Calculated properties

Task: estimate the HSE06 result for BaO6TeW [P3].
Answer: atomic volume 16.6 Å³ per atom

Q: What does mBEEF give for AlCN2Ti4 [P-6m2]?
A: The atomic volume is 11.4 Å³ per atom.

Task: estimate the PBEsol result for Al2B2N3As [R3m].
Answer: atomic volume 10.2 Å³ per atom

Task: estimate the HSE06 result for B4Cr2InV [Pmmm].
Answer: atomic volume 9.4 Å³ per atom

Q: What does PBEsol give for Ni2Cu2InSb [P-6m2]?
A: The atomic volume is 14.1 Å³ per atom.

Task: estimate the PBEsol result for Al2LaO6Y [Imm2].
Answer: atomic volume 10.5 Å³ per atom

Q: What does PBEsol give for GeNb3O6 [P6_322] (-0.8% biaxial strain in the (0001) plane)?
A: The atomic volume is 12.8 Å³ per atom.

Q: What does SevenNet-l3i5 (machine-learned potential) give for Ti6IrPt [Pm-3]?
A: The atomic volume is 16.0 Å³ per atom.

Task: estimate the PBEsol result for Ge2LuPd5 [Immm].
Answer: atomic volume 16.4 Å³ per atom

Task: estimate the rVV10 result for GeH2ClI [Pna21] (at 4 GPa).
Answer: atomic volume 18.9 Å³ per atom

Task: estimate the r2SCAN result for F2OSb2Sr2Ti2 [I4/mmm] (+2.25% biaxial strain in the (001) plane).
Answer: atomic volume 20.1 Å³ per atom

Task: estimate the MS1 result for Al2F2GeO8SiZn2 [C2].
Answer: atomic volume 10.4 Å³ per atom

Q: What does r2SCAN give for C15 CaIr2 [Fd-3m]?
A: The atomic volume is 17.9 Å³ per atom.

Task: estimate the PET-OMat-S (machine-learned potential) result for Bi2PSc4Se [P4/mmm].
Answer: atomic volume 23.7 Å³ per atom

Q: What does rVV10 give for C8H7BrO2 [P-1] (at 8 GPa)?
A: The atomic volume is 8.1 Å³ per atom.
In the lab, C8H7BrO2 (P-1) at ambient pressure shows a volume of 10.70 Å³/atom (173 K, diffraction).

Task: estimate the PBEsol result for ε-cobalt [P4_132] (-1.5% biaxial strain in the (110) plane).
Answer: atomic volume 10.4 Å³ per atom
Experiment gives unstrained Co (Fm-3m) a volume of 11.13 Å³/atom (291 K, diffraction).

Q: What does LDA give for SnV2 [Cmcm]?
A: The atomic volume is 15.0 Å³ per atom.

Q: What does PET-OMat-S (machine-learned potential) give for B2In4P5Sb [P3m1]?
A: The atomic volume is 22.2 Å³ per atom.

Task: estimate the PBEsol result for AgCl6RbSi [P312].
Answer: atomic volume 28.7 Å³ per atom

Task: estimate the HISS result for dysprosium oxyfluoride (DyOF) [R-3m].
Answer: atomic volume 13.2 Å³ per atom

Q: What does PBEsol give for Ge3W5 [I4/mcm]?
A: The atomic volume is 15.0 Å³ per atom.

Task: estimate the r2SCAN result for B-tantalum pentoxide [C2/c] (-3% uniaxial strain along [100]).
Answer: atomic volume 11.9 Å³ per atom
In the lab, unstrained Ta2O5 (Pmmm) shows a volume of 12.73 Å³/atom (diffraction).

Task: estimate the PBEsol result for silver tantalate (AgTaO3) [C2/m] (at 6 GPa).
Answer: atomic volume 12.3 Å³ per atom
In experiments on AgTaO3 (R3c) at ambient pressure, the volume is 12.10 Å³/atom (diffraction).

Task: estimate the MACE-MPA-0 (machine-learned potential) result for Ba2CuB2O6 [R-3m].
Answer: atomic volume 13.1 Å³ per atom
Measurements on Ba2CuB2O6 (Pnma) find a volume of 14.30 Å³/atom (diffraction).